Simulation summary

GGA-PBEsol gives YOsSi3 in I4mm, #107 a shear modulus μ of 59 GPa and a modulus of elasticity of 155 GPa.
r2SCAN+rVV10 predicts that Li7Cu3AlGe4 in P-43m has a shear modulus μ of 47 GPa and a modulus of elasticity of 113 GPa.
GGA-PBEsol predicts that Cs2RbBi2NbV2O12 in C2/c has a B0 of 38 GPa.
r²SCAN gives LuIr2Be2 in I4/mmm, #139 a mean atomic volume of 14.5 Å^3/atom.
HSE gives ScGa3O3N2 in P63/mmc, #194 a calculated minimum vertical gap between the valence and conduction bands of 3.85 eV, a mass density of 5.42 g/cm^3 and a ΔE vs. competing phases of 52 meV/atom.
r²SCAN predicts that Ba9Zr8SnO27 in P-31m, #162 has an ε(0) of 44.4.
r²SCAN gives ScAsS in P3m1, #156 a calculated band gap of 0.00 eV.
r2SCAN+U gives V3O3Cl2F in I4/m, #87 a mass density of 3.18 g/cm^3 and a ΔE vs. competing phases of 33 meV/atom.
HSE gives LuTaO4 (lutetium tantalate) in I41md, #109 a mean atomic volume of 12.8 Å^3/atom. As measured, LuTaO4 (P2/c) has a volume of 11.92 Å³/atom (diffraction).
r²SCAN predicts that CsZnAl2As3 in P42/mmc, #131 has a net magnetization of 0.00 μB per atom.
r²SCAN gives SrAl2C2 in P-3m1, #164 a mass density of 3.90 g/cm^3, a ΔE vs. competing phases of -4 meV/atom and an atomization energy per atom of 5.07 eV atom⁻¹.
r²SCAN gives a (110)-oriented Ta2ZnGa5 surface in P-4m2, #115 a work function φ of 4.27 eV.
r2SCAN+rVV10 gives K3NbO4 in P-1, #2 a calculated minimum vertical gap between the valence and conduction bands of 4.30 eV.
r²SCAN gives BeSnP2 in Pna21 a κph,a (300 K, r2SCAN BTE) of 31.48 W/(m·K), a phonon thermal conductivity along b at 300 K from r²SCAN Boltzmann transport calculations of 32.74 W/(m·K), a κL along c at 300 K (r2SCAN-BTE) of 31.22 W/(m·K), a thermal-conductivity-weighted median phonon mean free path at 300 K from r2SCAN BTE calculations of 448.6 nm, an isotropic average of the lattice thermal conductivity tensor at 300 K without isotopic disorder (phonon Boltzmann equation, r2SCAN meta-GGA) of 36.65 W/(m·K) and a four-phonon scattering rate of heat-carrying phonons normalized to their total rate at 300 K (Boltzmann equation, r2SCAN functional) of 6.6 %.
r2SCAN+U gives LiCoSiO4 in C2, #5 a net magnetization of 0.00 μB per atom.
r2SCAN, of the electrons alone, at long wavelengths predicts that Rb2ZrAs2 in Ibam has a birefringence of 1.006 and a refractive index of 2.452.
r²SCAN gives Li4ZnAlAs3 in Cm, #8 a formation enthalpy of -0.74 eV atom⁻¹.
Boltzmann equation in r2SCAN+rVV10, with Pt's mass set to 72.6 predicts that PtSnO3 in R-3 (temperature: 300, mass of: Pt, mass: 72.6) has a wave-like tunneling fraction of the lattice thermal conductivity at 300 K from the Boltzmann transport equation in r2SCAN with the mass of one element altered of 1.00 %, a relative weight of four-phonon processes in the scattering of heat-conducting phonons at 300 K after changing the mass of one atomic species (r2SCAN Boltzmann transport) of 3.0 %, a phonon mean free path at 50% cumulative lattice thermal conductivity at 300 K (BTE, r2SCAN, one element's mass changed) of 152.8 nm, a lattice thermal conductivity along the a axis at 300 K from the Boltzmann transport equation in r2SCAN with the atomic mass of one element changed of 30.17 W/(m·K), a r2SCAN lattice thermal conductivity κ_lat in the b direction at 300 K from the Boltzmann transport equation with one element's mass altered of 30.17 W/(m·K) and a phonon thermal conductivity in the c direction at 300 K from the BTE with r2SCAN force constants and one element assigned a different mass of 3.27 W/(m·K).
r²SCAN predicts that tetragonal diarsenic pentoxide has a κph,a (300 K, r2SCAN BTE) of 3.05 W/(m·K), a phonon thermal conductivity along b at 300 K from r²SCAN Boltzmann transport calculations of 3.05 W/(m·K), a κL along c at 300 K (r2SCAN-BTE) of 8.67 W/(m·K), a thermal-conductivity-weighted median phonon mean free path at 300 K from r2SCAN BTE calculations of 18.2 nm, an isotropic average of the lattice thermal conductivity tensor at 300 K without isotopic disorder (phonon Boltzmann equation, r2SCAN meta-GGA) of 4.94 W/(m·K) and a four-phonon scattering rate of heat-carrying phonons normalized to their total rate at 300 K (Boltzmann equation, r2SCAN functional) of 14.7 %.
PBEsol+DMFT at 600 K, paramagnetic, with an assumed rate for phonons predicts that SrSmNiO4 in I4mm, #107 (double counting: following, bands: pbesol, kelvin: 600) has a paramagnetic-state electrical resistivity at 600 K from dynamical mean-field theory of 212 uOhm cm and a Seebeck coefficient S of the paramagnetic phase at T = 600 K from DMFT of -21 μV/K.
HSE gives Cd2PI in P212121, #19 a calculated band gap of 2.16 eV.
PBEsol, with the gap widened to HSE06's gives ordered Mg0.25Zn0.75Se in I-42m, #121 an electronic dielectric constant with a scissor shift to the HSE06 band gap of 5.6 and an ε_static (Eg widened to the HSE06 value) of 8.6.
Boltzmann equation in r2SCAN predicts that Cs5GeSbAs2 in Pnma, #62 (temperature: 300) has an orientation-averaged phonon thermal conductivity at 300 K from r²SCAN Boltzmann transport calculations of 0.27 W/(m·K), a worst-direction phonon thermal conductivity kph at 300 K (Boltzmann transport, r2SCAN) of 0.22 W/(m·K), a r2SCAN Boltzmann-transport lattice thermal conductivity anisotropy (highest/lowest direction) at 300 K of 1.41, a mode-averaged phonon linewidth normalized by frequency at 300 K with the r2SCAN meta-GGA of 5.7 % and a relative coherence contribution to the lattice thermal conductivity at 300 K (r2SCAN) of 45 %.
HSE predicts that Na4Tl4Al6Si6O24BrF in P2, #3 has a phonon thermal conductivity in the direction of highest conductivity at 300 K from HSE06 Boltzmann transport calculations of 1.02 W/(m·K).
r²SCAN predicts that FeCo6Si3 in P21/m, #11 has a mean atomic volume of 10.7 Å^3/atom.
r2SCAN+U gives LuCu6Ta7O22 in C2, #5 a B0 of 211 GPa.
G0W0 with spin-orbit coupling gives ordered In0.875Al0.125P in F-43m, #216 a calculated band gap of 1.72 eV.
r²SCAN gives Cu2In3Sn in Pn-3m, #224 a mass density of 7.75 g/cm^3, a ΔE vs. competing phases of 13 meV/atom, an atomization energy per atom of 3.08 eV atom⁻¹ and an electronic DOS g(EF) of 0.29 per eV per atom.
phonons alone in r2SCAN, at 300 K predicts that Sc3ZnO in Pm-3m, #221 has a conduction-electron mean free path at 300 K calculated with r2SCAN plus any correction for spin-orbit interaction of 9.2 nm and a phonon-limited electrical resistivity at 300 K of 23.69 uOhm cm.
r²SCAN predicts that Ca2YCu in Cmcm, #63 has a formation enthalpy of -0.08 eV atom⁻¹.
r²SCAN gives a (011)-oriented AgMgF5 surface in Imma, #74 a γ_surf of 0.55 J/m2.
r²SCAN gives BaLaY3Si3O13 in P-1, #2 a net magnetization of 0.00 μB per atom.